First-principles data

WC-type HfS (P6̄m2, No. 187)
functional: DFT (LDA)
density of states within about 0.2 eV of the Fermi energy: 0.076 states/eV per atom

NbTi₂Al₆ (C222, No. 21)
functional: SCAN
density of states within about 0.2 eV of the Fermi energy: 0.993 states/eV per atom

Ni3In2Bi2 (C2/m)
functional: TPSS
density of states within about 0.2 eV of the Fermi energy: 0.519 states/eV per atom

ThAl (Cmcm, No. 63), +1.2% uniaxial strain along [100]
functional: DFT (r2SCAN)
density of states within about 0.2 eV of the Fermi energy: 0.931 states/eV per atom
average electron speed at the Fermi level: 3.683 10⁵ m/s
elastic strain energy: 0.704 meV/atom
uniaxial stress (+ tensile, − compressive): 0.888 GPa

Ni (Im3̄m, No. 229)
functional: DFT-PBEsol
density of states within about 0.2 eV of the Fermi energy: 1.667 states/eV per atom
average electron speed at the Fermi level: 2.652 10⁵ m/s
spin polarization near the Fermi level: -63.14 %
maximum site-projected spin moment: 0.552 μ_B
observed: Ni (Fm-3m): ordered moment = 0.6 μB (for Ni, reduced to saturation at 0 K)

Cu₂PbPAs (P4mm, No. 99), at 6 GPa
functional: DFT-PBE
density of states within about 0.2 eV of the Fermi energy: 0.335 states/eV per atom

NiAl2 (P-3m1), -2.4% uniaxial strain along [0001], other dimensions held
functional: rev-vdW-DF2
density of states within about 0.2 eV of the Fermi energy: 0.409 states/eV per atom

TiNbGe₂ (Pmm2, No. 25)
functional: LDA+SOC
density of states within about 0.2 eV of the Fermi energy: 0.543 states/eV per atom
average electron speed at the Fermi level: 4.971 10⁵ m/s

TaAsSi (P3₂12, No. 153)
functional: DFT-PBEsol
density of states within about 0.2 eV of the Fermi energy: 0.436 states/eV per atom

CoAgCu₆ (P4/mmm, No. 123), -2% biaxial strain in the (001) plane
functional: DFT-PBEsol
density of states within about 0.2 eV of the Fermi energy: 0.617 states/eV per atom
spin polarization near the Fermi level: -61.77 %
maximum site-projected spin moment: 1.336 μ_B

beta-LiAl (Fd3̄m, No. 227)
functional: SCAN
density of states within about 0.2 eV of the Fermi energy: 0.128 states/eV per atom

double perovskite Ba₂CoWO₆
functional: DFT-PBEsol
density of states within about 0.2 eV of the Fermi energy: 0.460 states/eV per atom
spin polarization near the Fermi level: -100 %
maximum site-projected spin moment: 2.551 μ_B
observed: ordered moment = 2 μB (cubic double perovskite, rock-salt ordered, powder, for Co, 2 K, neutron diffraction)

PbSi4C3Ge2 (I-4m2)
functional: GFN1-xTB (tight binding)
density of states within about 0.2 eV of the Fermi energy: 0.066 states/eV per atom
modulus of rigidity (Hill average): 65.14 GPa
Young's modulus E in the Hill approximation: 166.2 GPa
single-crystal elastic constant C11: 229.3 GPa
single-crystal elastic constant C12: 60.31 GPa
single-crystal elastic constant C13: 89.43 GPa

WTiSe₂Te₂ (P6̄m2, No. 187), +1% biaxial strain in the (0001) plane
functional: PBE+rVV10L
remark: doubtful: the average over energy may be far from the value at the Fermi level itself, and can even change the other way
density of states within about 0.2 eV of the Fermi energy: 0.510 states/eV per atom

Li₂Mg₃As₂Te (P4/mmm, No. 123)
functional: DFT (LDA)
density of states within about 0.2 eV of the Fermi energy: 0.257 states/eV per atom

W₂MoCrN₄ (P3̄m1, No. 164), -2% uniaxial strain along [0001]
functional: DFT (r2SCAN)
remark: doubtful: the average over energy may be far from the value at the Fermi level itself, and can even change the other way
density of states within about 0.2 eV of the Fermi energy: 0.429 states/eV per atom

ordered Ta₀.₅Nb₀.₅N (P6̄m2, No. 187), -1.5% biaxial strain in the (0001) plane
functional: LDA (VWN)
density of states within about 0.2 eV of the Fermi energy: 0.180 states/eV per atom
average electron speed at the Fermi level: 4.346 10⁵ m/s

CaHfNi2C2 (P-4m2)
functional: DFT (LDA)
density of states within about 0.2 eV of the Fermi energy: 0.468 states/eV per atom
modulus of rigidity (Hill average): 62.90 GPa
Young's modulus E in the Hill approximation: 165.1 GPa
single-crystal elastic constant C11: 378.3 GPa
single-crystal elastic constant C12: 78.69 GPa
single-crystal elastic constant C13: 60.52 GPa

SrMgOsO₄ (I4mm, No. 107)
functional: DFT-PBEsol
density of states within about 0.2 eV of the Fermi energy: 0.368 states/eV per atom

WReS₂Se₂ (P3m1, No. 156)
functional: PBE+D3(BJ)
density of states within about 0.2 eV of the Fermi energy: 0.492 states/eV per atom

CuGeO₂ (P4/nmm, No. 129)
functional: rVV10
density of states within about 0.2 eV of the Fermi energy: 0.269 states/eV per atom

Co₂TiAl₄ (Cm, No. 8), -2.25% uniaxial strain along [001]
functional: SCAN
density of states within about 0.2 eV of the Fermi energy: 0.564 states/eV per atom

CoAg₂Al₅ (P3̄m1, No. 164), -0.8% uniaxial strain along [0001]
functional: MS2
density of states within about 0.2 eV of the Fermi energy: 0.397 states/eV per atom
spin polarization near the Fermi level: -16.11 %
maximum site-projected spin moment: 1.109 μ_B

Mo₃Ru₆Co (P3m1, No. 156)
functional: DFT (r2SCAN)
density of states within about 0.2 eV of the Fermi energy: 0.893 states/eV per atom
spin polarization near the Fermi level: -0.69 %
maximum site-projected spin moment: 1.823 μ_B

PdAuSn₈ (C222, No. 21), -2.25% biaxial strain in the (001) plane, other dimensions held
functional: DFT-PBEsol
density of states within about 0.2 eV of the Fermi energy: 0.349 states/eV per atom
average in-plane stress (tensile positive): -4.209 GPa

ordered Ta₀.₅Nb₀.₅O₂ (Cmmm, No. 65), at 12 GPa
functional: TPSS
density of states within about 0.2 eV of the Fermi energy: 0.436 states/eV per atom

CuGaS2 (P4/mmm)
functional: DFT-PBE
density of states within about 0.2 eV of the Fermi energy: 0.373 states/eV per atom
average electron speed at the Fermi level: 7.019 10⁵ m/s

CsScBr₂Cl (P4/mmm, No. 123)
functional: DFT (r2SCAN)
density of states within about 0.2 eV of the Fermi energy: 0.526 states/eV per atom

MnCoSn₂O₆ (R3, No. 146), -3.6% biaxial strain in the (0001) plane, other dimensions held
functional: DFT-PBE
density of states within about 0.2 eV of the Fermi energy: 0.572 states/eV per atom
spin polarization near the Fermi level: 97.13 %
maximum site-projected spin moment: 4.105 μ_B

TaRuCo₂ (P4/mmm, No. 123), +5.4% shear strain between [110] and [001]
functional: DFT (r2SCAN)
density of states within about 0.2 eV of the Fermi energy: 0.908 states/eV per atom
average electron speed at the Fermi level: 3.420 10⁵ m/s
elastic strain energy: 21.50 meV/atom
shear stress τ: 10.01 GPa

WZrSeTe₃ (P3m1, No. 156)
functional: RPBE
density of states within about 0.2 eV of the Fermi energy: 0.305 states/eV per atom

ordered Ta₀.₈Nb₀.₂C (R3̄m, No. 166), +3% biaxial strain in the (0001) plane
functional: DFT (LDA)
density of states within about 0.2 eV of the Fermi energy: 0.365 states/eV per atom
elastic strain energy: 37.19 meV/atom
average in-plane stress (tensile positive): 17.84 GPa